tetragonal ErFe₂B₂C (I4/mmm, No. 139) by r2SCAN meta-GGA -> formation energy -0.39 eV per atom
rhombohedral Hf₃S₄ (R3m, No. 160) by r2SCAN meta-GGA -> formation energy -1.64 eV per atom
beta-B2O3 (Cmc21) by fully quasi-harmonic phonons in HSE06 (with r2SCAN's k-mesh correction) -> mean linear thermal expansion at 300 K in the full quasi-harmonic approximation by HSE06 3.4 10⁻⁶/K; vs measured: B2O3 (amorphous): linear thermal expansion coefficient = 14.4 10⁻⁶/K
Zr2C (P42/mnm) by r2SCAN meta-GGA -> magnetic moment 0.00 μB per atom
Ir2Si3Te (P21) by HSEsol -> volume 16.6 Å³ per atom
orthorhombic SiS2 (Ibam) by HSE06+D3 -> volume 23.2 Å³ per atom; vs measured: volume = 24.96 Å³/atom (diffraction)
tetragonal Ca₃Hg₂Se₃ (P4/mmm, No. 123) by r2SCAN+rVV10, with independent particles -> film's extinction coefficient k at 193 nm 1.50, film's refractive index n at 193 nm 1.92, thickness for an optical density of 3 at 193 nm 71 nm
tetragonal Mg₅In₂Ga (I4/mcm, No. 140), pH: 7 by a Pourbaix diagram (r2SCAN, with tabulated energies of ions and oxides) -> driving force to decompose in water at pH 7 and 0 V 2.90 eV per atom, share of its atoms other than O and H that dissolve or leave as gas at pH 7 and 0 V 62 %, volume of the solids with oxygen that it turns into at pH 7 and 0 V, over its own 0.9
trigonal Ba₂Pb(TeO₃)₃ (P3, No. 143), (01-12) surface by r2SCAN+rVV10 -> surface energy 0.44 J/m²
monoclinic CoCr(BO₃)₂ (P2/c, No. 13) by r2SCAN+U -> density 4.56 g/cm³, energy above competing phases 35 meV/atom
rhombohedral GaCr₁₂N₆ (R-3, No. 148) by GGA-PBEsol -> shear modulus 120 GPa, Young's modulus 313 GPa
Y2Mg3Ru (P4/mmm), spin-orbit: if heavy by r2SCAN meta-GGA -> logarithmic mean energy of the phonons that couple in r2SCAN, with any correction for spin-orbit coupling 16.1 meV, product of λ and the phonons' mean square energy in r2SCAN, with any correction for spin-orbit coupling 85 meV²
orthorhombic WIrB₄ (Pmma, No. 51) by r2SCAN meta-GGA -> formation energy -0.29 eV per atom
W2CoNi4 (C2/m) by r2SCAN meta-GGA -> shear modulus 91 GPa, Young's modulus 245 GPa
monoclinic CuNb2O6 (P21/c) by r2SCAN+U -> density 5.57 g/cm³, energy above competing phases -8 meV/atom; vs measured: CuNb2O6 (phase not stated): density = 5.6 g/cm³
monoclinic LiBe₂AlGe₄S₈Cl₈ (C2, No. 5) by r2SCAN meta-GGA -> volume 25.2 Å³ per atom
tetragonal FeO₂ (I-42d, No. 122) by r2SCAN+U -> formation energy -0.97 eV per atom
rhombohedral Mo₁₆S₃₁ (R3m, No. 160) by r2SCAN+rVV10 -> density 4.90 g/cm³, energy above competing phases 33 meV/atom, cohesive energy 5.02 eV/atom
SrYTi2O6 (Pc) by r2SCAN+U -> magnetic moment 0.10 μB per atom
monoclinic Sb₂OSe₂ (C2/m, No. 12) by HSE06+D3 -> calculated band gap 1.25 eV
PaOs2 (P63/mmc) by r2SCAN meta-GGA -> Fermi velocity 1.85 10⁵ m/s
tetragonal HgZnSe₂ (I-42d, No. 122) by r2SCAN+rVV10 -> formation energy -0.52 eV per atom
orthorhombic NiSeS (Imma, No. 74) by r2SCAN+rVV10 -> mean linear thermal expansion at 300 K in the full quasi-harmonic approximation by r2SCAN 4.8 10⁻⁶/K, share of the positive part of the expansion at 300 K that modes with a negative Grüneisen parameter cancel, by r2SCAN with dispersion forces 4 %
NiGeS (Pca21) by r2SCAN+rVV10 -> lattice thermal conductivity in its best direction at 300 K by the Boltzmann equation in r2SCAN 18.96 W/(m K)